Calculated properties

alpha-quartz GeO2 / PBEsol / lattice constant a 4.988 angstrom / unit-cell parameter c 5.692 angstrom / density ρ 4.250 g/cc / average distance from each atom to its closest neighbor 1.754 angstrom; vs experiment: a = 4.972, c = 5.684 Å (trigonal, C8 type), density 4.228 g/cm³ (hexagonal, α-quartz type)
tetragonal Ca2N2Zn [I4/mmm, tetragonal], uniaxial strain ∥ [110]: -1.2% / PBE / lattice constant a 3.579 angstrom / unit-cell parameter c 12.61 angstrom / density ρ 3.570 g/cc / average distance from each atom to its closest neighbor 2.066 angstrom / minimum distance from Ca to its nearest neighbors 2.405 angstrom / largest Ca–ligand distance in the first coordination shell 2.559 angstrom; vs experiment: unstrained Ca2N2Zn (I4/mmm): a = 3.583, c = 12.658 Å (powder X-ray diffraction)
Y2CdS4 [Fd-3m], at 1.5 GPa / LDA / lattice constant a 10.97 angstrom / density ρ 4.212 g/cc / average distance from each atom to its closest neighbor 2.545 angstrom; vs experiment: Y2CdS4 (spinel, Fd-3m) at ambient pressure: density 3.94 g/cm³ (calculated from X-ray cell); Y2CdS4 (Fd-3m) at ambient pressure: a = 11.216 Å (experimental value from ICSD)
SnSi5 [Imm2], at 2 GPa / PBEsol / lattice constant a 3.932 angstrom / unit-cell edge length b 11.80 angstrom / unit-cell parameter c 5.585 angstrom / density ρ 3.321 g/cc / average distance from each atom to its closest neighbor 2.368 angstrom / average distance from the Sn site to its 4 nearest neighbors 2.551 angstrom